strontianite (strontium carbonate), (001) facet, 8.5 Å thick; DFT (PBE); ⟨dNN⟩ 1.542 Å; film thickness measured between the outermost atomic centers 7.088 Å; shortest interatomic distance 1.283 Å
rhombohedral AlCu (R-3m), (10-10) facet, 5.6 Å thick; AM05; E_vac − EF 4.22 eV
tetragonal Ga5AsSb4 (I-4); HSE06@PBE; theoretical band gap 0.76 eV [observed: GaAs0.2Sb0.8 (alloy, F-43m): band gap 0.68 eV (polycrystal, 300 K, optical)]
MgLiN (Imm2), neutral F interstitial, under -2.4% of biaxial strain in the (110) plane, 24-atom cell, from the pure elements; SevenNet-l3i5 (machine-learned potential); defect formation enthalpy ΔHf -1.87 eV
hexagonal YMn6Si4Ge2 (P6/mmm); DFT (r2SCAN); density of electronic states g(E) within roughly 0.4 eV on either side of the Fermi level 0.361 states/eV per atom; spin polarization near the Fermi level -17.87 %; largest local magnetic moment (spin contribution) 2.347 μB
rhombohedral TaNb2N3 (R32), neutral Ta-site vacancy (V_Ta), biaxially strained by -1% in the (0001) plane, cell of 24 atoms; DFT (PBEsol) (remark: doubtful: the moment doesn't fit the electron count, so bands are partly filled on this k-mesh); theoretical gap between the highest occupied and lowest unoccupied levels 0.000 eV
hexagonal NbMoCo6 (P-6m2), substitutional Pt impurity at the Co site (Pt_Co) (site 2 of 2), 1 in every 18 substituted; DFT (r2SCAN) (remark: doubtful: the cells may be in different spin or electronic states, so their differences needn't come from the stated change); atomic volume change ΔΩ/Ω0 3.754 %
monoclinic Ga4Te2SeS (Cm), freestanding sheet, 3-layer stack; DFT (LDA) (remark: doubtful); ionisation energy 5.20 eV
MgZnSe2 (R3m), (11-20) surface, 10.2 Å film; hybrid DFT (HSE06); theoretical Eg^dir 3.217 eV
tetragonal LiFeP (P4/nmm); PET-OMat-S (machine-learned potential); cell volume per atom 13.3 Å³/atom
SnGeO4 (Cmmm), (010) surface, 6.6 Å film; DFT (PBEsol); ⟨dNN⟩ 1.925 Å; film thickness measured between the outermost atomic centers 6.043 Å; shortest interatomic distance 1.838 Å
rock-salt zirconium nitride (Fm-3m), (001) facet, 6.9 Å thick; DFT (PBE); E_vac − EF 2.20 eV [observed: ZrN (Fm-3m): work function 3.9 eV]
monoclinic SnGeSiN4 (Pm), substitutional Ga impurity at the Sn site (Ga_Sn) (site 1 of 2), 1 in every 4 substituted; DFT (LDA) (remark: doubtful: the cell isn't fully relaxed); net spin magnetic moment per cell 0.000 μB; largest local magnetic moment (spin contribution) 0.000 μB
CoAgAl2 (P4/mmm), (110) surface, 4.0 Å film; DFT (PBEsol); E_vac − EF 4.59 eV
Sc3InAlN5 (R3m), neutral N vacancy (site 5 of 5), 30-atom cell, from the pure elements; DFT (PBE); defect formation enthalpy ΔHf 3.23 eV
orthorhombic TaMo2 (Cmcm), (001) facet, 6.7 Å thick; WC (remark: doubtful: it includes the strain energy of another functional's geometry); E_surf 3.31 J m-2
rutile tin dioxide (P42/mnm), (100) facet, 9.6 Å thick; HSE06@PBE; ionisation energy 9.33 eV [observed: SnO2 (rutile, P42/mnm): ionisation energy 8.5 eV]
monoclinic SnGeSi (Cm), (010) facet, H-terminated 8.4 Å slab; HSEsol; ionisation energy 5.08 eV
Y6InAlN8 (C2/m), C substituting for N (site 3 of 4), 6.25% C; DFT (r2SCAN); theoretical gap between the highest occupied and lowest unoccupied levels 0.440 eV
orthorhombic Rh (rhodium) (Cmcm); DFT (PBE); density of electronic states g(E) within roughly 0.4 eV on either side of the Fermi level 1.722 states/eV per atom; unscreened plasma energy averaged over polarisation directions 8.126 eV; ρ × λ (directional average) 3.757 10⁻¹⁶ Ω m² [observed: Rh (Fm-3m): plasma energy 4.16 eV (from infrared Drude fit, optical), product of resistivity and mean free path 4.5 10⁻¹⁶ Ω m² (film, by Fuchs' model, Fuchs-Sondheimer fit of resistivity against thickness)]
In2Ga4SeS5, neutral S-site vacancy (V_S) (site 1 of 5) in a sheet, 36-atom supercell; PBE+D3 (remark: doubtful); ionisation energy 5.30 eV
monoclinic Ga5As3Sb2 (Cm), (010) facet, 8.4 Å thick; SCAN; ionisation energy 4.94 eV
LiCuAgTeS3I (P1); PBE+D3 (remark: doubtful: it includes the strain energy of another functional's geometry); ΔHf -0.41 eV atom⁻¹
pyrite-type zinc diselenide (Pa-3), (110) facet, 4.4 Å thick; DFT (PBEsol); electron affinity χ 4.30 eV